First-principles data

| Compound | Symmetry | Functional | Calculated band gap Eg [eV] | experiment |
|---|---|---|---|---|
| YPtAuCd | F4̄3m | r2SCAN+rVV10 | 0.00 | - |
| TaMn2Fe6 | Imm2 | r²SCAN | 0.00 | - |
| NiSe | P42/mmc | r²SCAN | 0.00 | - |
| PtSb₂S₄ | P2₁/m | HSE06+D3 | 0.45 | - |
| Rb₃Ag₃Bi₂ | R3̄m | r²SCAN | 1.38 | - |
| MoCoB | Pnma | r²SCAN | 0.00 | - |
| indium sesquiselenide | Cm | r2SCAN+rVV10 | 0.86 | In2Se3 (α): band gap = 1.2 eV |
| PtVSbS₆ | P2₁/m | r2SCAN+rVV10 | 0.53 | - |
| ZnBe₃O₄ | I4̄2m | HSE | 6.37 | - |
| vanadium(IV) oxide(M1) | - | r2SCAN+U | 0.95 | optical gap = 0.62 eV (monoclinic, semiconducting phase, just below the 340 K transition, optical measurements) |
| ZrTcO4 | I41md | HSE | 2.31 | - |
| Cd2VO3(PO4) | P21 | HSE | 4.48 | - |
| HfTi₂O₅ | Cc | r2SCAN+U | 1.19 | - |
| Zn₃Sn₃P₄ | P4̄2₁m | r2SCAN+rVV10 | 0.00 | - |
| o-trizirconium tetranitride | - | r²SCAN | 0.20 | band gap = 1.8 eV (optical absorption) |
| Be3WO6 | R3 | HSE | 5.27 | - |
| CdBe2O3 | Pca21 | r²SCAN | 0.81 | - |
| Fr₃NiFe₂O₆ | P3̄ | r2SCAN+U | 2.04 | - |
| BeMoSiO₆ | P1 | r²SCAN | 3.22 | - |
| FeAlSb | P4/nmm | r2SCAN+rVV10 | 0.00 | - |
| Mn2MoN3 | Cm | HSE | 1.20 | - |
| ScF3 | P6322 | DD-r2SCANH | 12.70 | - |
| FeCo3 | Immm | r²SCAN | 0.00 | - |
| LaAl3 | Cmcm | r²SCAN | 0.00 | - |